DFT results

Task: estimate the r²SCAN+rVV10 on rescaled r²SCAN geometries result for Ti2AlN (space group P63/mmc).
Answer: heat of formation -1.32 eV atom⁻¹

Task: estimate the rev-vdW-DF2 result for orthorhombic PtSi (space group Pnma).
Answer: heat of formation -0.64 eV atom⁻¹
When it is measured, the formation enthalpy is -120 kJ/mol (298.15 K).